Mg2NbN3 (space group Cmc21) was studied in HSE06 hybrid DFT, where its volume equals 13.0 Å³ per atom. PdTa2Se6 (space group #12) was studied in r2SCAN+rVV10, where its volume equals 22.3 Å³ per atom. Within r2SCAN+rVV10, GaSeBr (space group #58) is found to have a density of 4.61 g/cm³, an energy above competing phases of 8 meV/atom and a cohesive energy of 3.23 eV/atom. In the lab, GaSeBr (phase not stated) shows a density of 3.96 g/cm³. γ′-trinickel aluminide was studied in r2SCAN meta-GGA, where its net moment equals 0.23 μB per atom. When it is measured, the saturation moment per atom is 0.0563 μB (magnetization measurement). Cs2AgF4 (space group #64) was studied in r2SCAN meta-GGA, where its volume equals 21.3 Å³ per atom. Experimentally, Cs2AgF4 (I4/mmm) has a volume of 21.27 Å³/atom (diffraction). Within r2SCAN meta-GGA, KLi2VO4 (space group #121) is found to have a density of 2.80 g/cm³ and a cohesive energy of 4.96 eV/atom. ZnCrVO4 (space group #74) was studied in r2SCAN meta-GGA (remark: the magnetic order is undecided), where its largest atomic moment equals 2.38 μB, its magnetisation equals 0.16 T and its lead of parallel spins over the best other order equals -59 meV per magnetic atom. Within r2SCAN meta-GGA, Cs2Zn3TeS3 (space group #9) is found to have an electronic permittivity by r2SCAN of 4.71. Within r2SCAN+rVV10, RbCrO2 (space group #166) is found to have a largest atomic moment of 2.47 μB, a magnetisation of 0.00 T and a lead of parallel spins over the best other order of -2 meV per magnetic atom. Within r2SCAN meta-GGA, LiCoGe (space group #62) is found to have an energy of formation of -0.16 eV per atom. KAgO (space group #139) was studied in HSE06 hybrid DFT, where its calculated band gap equals 2.94 eV. VOs (space group #221) (nonmagnetic calculation) was studied in r2SCAN meta-GGA, where its calculated band gap equals 0.00 eV. TlZn3PS3 (space group #160) was studied in r2SCAN+rVV10, where its energy of formation equals -0.61 eV per atom. Within r2SCAN+rVV10, Li5CaYbBi3 (space group #107) is found to have a net moment of 0.00 μB per atom. Within r2SCAN+U+rVV10, akatoreite (Mn9Al2Si8O24(OH)8) is found to have an energy of formation of -2.43 eV per atom. SrThN2 (space group #166) was studied in HSE06 hybrid DFT, where its calculated band gap equals 1.87 eV. Within HSE06 hybrid DFT, ScSbO4 (space group #119) is found to have a calculated least direct gap of 5.06 eV, a density of 4.83 g/cm³ and an energy above competing phases of 32 meV/atom. SrNi5Sn3 (space group #63) was studied in r2SCAN meta-GGA, where its volume equals 17.9 Å³ per atom. rutile SnO2 (space group P42/mnm) was studied in DFT (PBE), where its energy of formation equals -1.61 eV per atom. Experiment gives it a formation enthalpy of -138.8 kcal/mol (rutile). Within r2SCAN meta-GGA, ThO2 (space group Fm-3m) is found to have a density of 9.98 g/cm³ and a cohesive energy of 8.07 eV/atom. In experiments on it, the density is 9.86 g/cm³ (thorianite, cubic) and the cohesive energy is 8.022 eV per atom (heats of formation). Li2MnNi4In3 (space group #160) was studied in r2SCAN meta-GGA, where its largest atomic moment equals 3.82 μB, its magnetisation equals 0.41 T, its size of the spin polarisation at Fermi level equals 9 % and its lead of parallel spins over the best other order equals 12 meV per magnetic atom. Cs2MnI6 (space group #225) was studied in DFT (PBE), where its energy of formation equals -0.88 eV per atom. Within r2SCAN meta-GGA, Ce2PtAs2 (space group P63/mmc) is found to have a density of 8.46 g/cm³, an energy above competing phases of 10 meV/atom, a cohesive energy of 5.40 eV/atom and a states at Fermi level of 0.26 per eV per atom. RbTlSe2 (space group #140) was studied in HSE06 under pressure (with r2SCAN's cells and pressures), where its least direct HSE06 gap's slope with the logarithm of the volume equals -0.67 eV.